Calculated properties

In the lab, LaCuGe (alloy, P6/mmm) shows a Debye temperature of 231 K (calorimetric, heat capacity below 10 K). r²SCAN predicts that hexagonal LaCuGe (#187) (remark: metallic, and in good metals electrons carry most of the heat) has an electronic heat conductivity λ$_{e}$ at 300 K by the Wiedemann–Franz–Lorenz law of 9.9 W m-1 K-1, a K/G of 1.84, a v$_{l}$ of 4.55 km s⁻¹, a speed of sound (transverse waves) of 2.55 km s⁻¹, a v$_{m}$ of 2.84 km s⁻¹, a Debye temperature T$_{D}$ of 302 K and a minimum lattice contribution to the thermal conductivity of 0.68 W m-1 K-1.
r²SCAN gives Ti5Ge3 (P63/mcm) (remark: metallic, and in good metals electrons carry most of the heat) an electronic heat conductivity λ$_{e}$ at 300 K by the Wiedemann–Franz–Lorenz law of 13 W m-1 K-1, a K/G of 1.58, a v$_{l}$ of 6.59 km s⁻¹, a speed of sound (transverse waves) of 3.87 km s⁻¹, a v$_{m}$ of 4.29 km s⁻¹, a Debye temperature T$_{D}$ of 506 K and a minimum lattice contribution to the thermal conductivity of 1.3 W m-1 K-1.
r²SCAN gives orthorhombic ErNiAl$_{4}$ (#63) (remark: metallic, and in good metals electrons carry most of the heat) an electronic heat conductivity λ$_{e}$ at 300 K by the Wiedemann–Franz–Lorenz law of 42 W m-1 K-1, a K/G of 1.55, a v$_{l}$ of 5.91 km s⁻¹, a speed of sound (transverse waves) of 3.48 km s⁻¹, a v$_{m}$ of 3.86 km s⁻¹, a Debye temperature T$_{D}$ of 448 K and a minimum lattice contribution to the thermal conductivity of 1.1 W m-1 K-1.
r²SCAN predicts that NbNi3 (Pmmn) (remark: metallic, and in good metals electrons carry most of the heat) has an electronic heat conductivity λ$_{e}$ at 300 K by the Wiedemann–Franz–Lorenz law of 30 W m-1 K-1, a K/G of 2.75, a v$_{l}$ of 6.08 km s⁻¹, a speed of sound (transverse waves) of 3.01 km s⁻¹, a v$_{m}$ of 3.38 km s⁻¹, a Debye temperature T$_{D}$ of 439 K and a minimum lattice contribution to the thermal conductivity of 1.3 W m-1 K-1.
r²SCAN gives hexagonal ordered Ti$_{2}$Sn$_{0.5}$Si$_{0.5}$C (#187) (remark: metallic, and in good metals electrons carry most of the heat) an electronic heat conductivity λ$_{e}$ at 300 K by the Wiedemann–Franz–Lorenz law of 35 W m-1 K-1, a K/G of 1.41, a v$_{l}$ of 7.55 km s⁻¹, a speed of sound (transverse waves) of 4.55 km s⁻¹, a v$_{m}$ of 5.04 km s⁻¹, a Debye temperature T$_{D}$ of 624 K and a minimum lattice contribution to the thermal conductivity of 1.6 W m-1 K-1.
r²SCAN gives orthorhombic NiCu$_{3}$ (#65) (remark: metallic, and in good metals electrons carry most of the heat) an electronic heat conductivity λ$_{e}$ at 300 K by the Wiedemann–Franz–Lorenz law of 260 W m-1 K-1, a K/G of 2.76, a v$_{l}$ of 5.37 km s⁻¹, a speed of sound (transverse waves) of 2.66 km s⁻¹, a v$_{m}$ of 2.98 km s⁻¹, a Debye temperature T$_{D}$ of 398 K and a minimum lattice contribution to the thermal conductivity of 1.2 W m-1 K-1.
r²SCAN predicts that tetragonal CaPtIn$_{5}$ (#123) (remark: metallic, and in good metals electrons carry most of the heat) has an electronic heat conductivity λ$_{e}$ at 300 K by the Wiedemann–Franz–Lorenz law of 51 W m-1 K-1, a K/G of 2.30, a v$_{l}$ of 3.48 km s⁻¹, a speed of sound (transverse waves) of 1.83 km s⁻¹, a v$_{m}$ of 2.04 km s⁻¹, a Debye temperature T$_{D}$ of 212 K and a minimum lattice contribution to the thermal conductivity of 0.48 W m-1 K-1.
r²SCAN predicts that orthorhombic Ti$_{4}$Mo$_{3}$Cu (#47) (remark: metallic, and in good metals electrons carry most of the heat) has an electronic heat conductivity λ$_{e}$ at 300 K by the Wiedemann–Franz–Lorenz law of 21 W m-1 K-1, a K/G of 3.54, a v$_{l}$ of 5.62 km s⁻¹, a speed of sound (transverse waves) of 2.55 km s⁻¹, a v$_{m}$ of 2.87 km s⁻¹, a Debye temperature T$_{D}$ of 344 K and a minimum lattice contribution to the thermal conductivity of 0.96 W m-1 K-1.